compound	space group	system	functional	remark	result	observed
Ti4Sn	Imma	-	r2SCAN	-	density 5.76 g/cm³; energy above competing phases 40 meV/atom; cohesive energy 4.63 eV/atom; states at Fermi level 0.72 per eV per atom	-
Ti2NiRh5	Pbam	-	r2SCAN	-	net magnetic moment 0.0 μB per atom	-
AgInSiSe4	I-4	-	HSE06	-	net magnetic moment 0.0 μB per atom	-
silicon monotelluride	Cmc21	-	r2SCAN+rVV10	-	shear modulus 19 GPa; Young's modulus 46 GPa	-
LuFeB4	Pbam	-	r2SCAN	-	volume 9 Å³ per atom	-
marcasite-type RuP2	Pnnm	-	HSE06	-	calculated least direct gap 1.78 eV; calculated band gap with spin-orbit coupling 1.06 eV	optical gap 0.8 eV (298 K)
BaSc2F8	C2	(201) surface	r2SCAN	-	ionization potential 9.3 eV	-
ZrMnAl	Amm2	-	r2SCAN	-	shear modulus 83 GPa; Young's modulus 194 GPa	-
phosphorus pentasulfide	P-1	-	r2SCAN	-	electronic permittivity by r2SCAN 4.30	-
Ni6GaSn	P4/mmm	double counting: following, bands: r2scan, kelvin: 600	r2SCAN+DMFT at 600 K, paramagnetic	-	paramagnet's gap by DMFT 0.0 eV	-
Co2(TeO3)F2	Pnma	-	r2SCAN+U	-	largest atomic moment 2.62 μB; magnetisation 0.00 T; lead of parallel spins over the best other order -9 meV per magnetic atom	-
MnNi2	P4/mmm	-	r2SCAN	-	net magnetic moment 1.0 μB per atom	-
alpha-quartz silica	P3221	-	r2SCAN+rVV10	without LO-TO splitting	highest zone-center phonon frequency 1155 cm⁻¹	highest zone-centre phonon 1157 cm⁻¹ (1.5 K, infrared reflectivity fit)
Pr3Co3Ga	Cmcm	-	PBEsol	-	density 8.04 g/cm³; energy above competing phases 28 meV/atom; states at Fermi level 1.05 per eV per atom	-
Na4P4O12·4H2O	P-1	-	r2SCAN+rVV10	-	bulk modulus 32 GPa	-
CoGa4Al	I4/mcm	(211) surface, no spin	PBEsol	-	work function 4.3 eV	-